- Mg3FeSi2O8 in Pmc21: r2SCAN meta-GGA volume 10.4 Å³/atom
- Y4MgZnS8 in F-43m, +0.75% [111] uniaxial strain: GGA-PBEsol volume 23.5 Å³/atom
- KBiO2 in R-3m, P = 5 GPa: BLYP volume 17.5 Å³/atom; vs lab value: KBiO2 (C2/c) at ambient pressure: volume 18.92 Å³/atom (diffraction)
- 1T-RhTe2, (0001) biaxial strain, ε = +1.2%: GGA-PBEsol volume 23.6 Å³/atom; vs lab value: unstrained RhTe2 (Pa-3): volume 22.27 Å³/atom (diffraction)